HSE06 predicts that BAl3P3As in #156 has a calculated E_gap of 1.29 eV.

DD-r2SCANH predicts that ordered ZnSi0.5Ge0.5Se3 in #146 (-1.5% strain applied along the [0001] axis) has a calculated E_gap of 1.05 eV.

HSE06 gives MgYIn2O in #123 a calculated E_gap of 0.00 eV.

r2SCAN0 gives CaHgI2 in #166 a calculated E_gap of 5.11 eV.

evGW0@r2SCAN predicts that Ba3WO6 in #148 has a calculated E_gap of 4.80 eV.

PBEsol gives ordered Cd0.25Zn0.75S0.75Te0.25 in #156 (-1.5% strain applied along the [1-100] axis) (remark: doubtful: the gap is so narrow that the bands may be crossed or inverted) a calculated E_gap of 0.06 eV.

sX-LDA gives CdNiC2O6 in R-3 (+2% biaxial strain in the (0001) plane, other dimensions held) a calculated E_gap of 5.03 eV.

DD-r2SCANH gives BaMgTiSe4 in P4/nbm a calculated E_gap of 3.52 eV.

vdW-DF3-opt2 predicts that Ba3SnTi2O9 in #164 has a calculated E_gap of 2.63 eV.

CAM-B3LYP gives Cd3Zn3S2Te4 in #156 a calculated E_gap of 3.38 eV.

HSE12 gives Ni7PdSi4 in #121 a calculated E_gap of 0.00 eV.

HSE06 predicts that AgGaSe2 in #156 has a calculated E_gap of 0.80 eV. In the lab, AgGaSe2 (I-42d) shows a band gap of 1.7 eV (optical absorption edge).

HSE06 gives Pt3Au6ZnHg2 in #35 ((100) plane strained biaxially by -2%) a calculated E_gap of 0.00 eV.

HSE06 predicts that ordered GeS1.5Se0.5 in #6 (at the lattice parameters of Hf2S3Se) has a calculated E_gap of 1.06 eV.

PBEsol predicts that ordered Mg0.2Cd0.2Zn0.6S in #160 (ε = +2% along [1-100], all other strain components zero) has a calculated E_gap of 1.55 eV.

BEEF-vdW predicts that ordered TiS0.25Te1.75 in #156 (at the lattice parameters of Mo4STe7) has a calculated E_gap of 0.00 eV.